Within DFT-PBE, antiperovskite Nd3InN [Pm-3m] is found to have a V/N of 25.6 Å3/atom. As measured, it has a volume of 24.70 Å³/atom (diffraction). RuP<sub>3</sub> [No. 2] was studied in DFT-r2SCAN, where its D<sub>calc</sub> equals 5.25 g cm⁻³, its ΔE vs. competing phases equals 63 meV atom⁻¹ and its atomization energy per atom equals 4.66 eV atom⁻¹.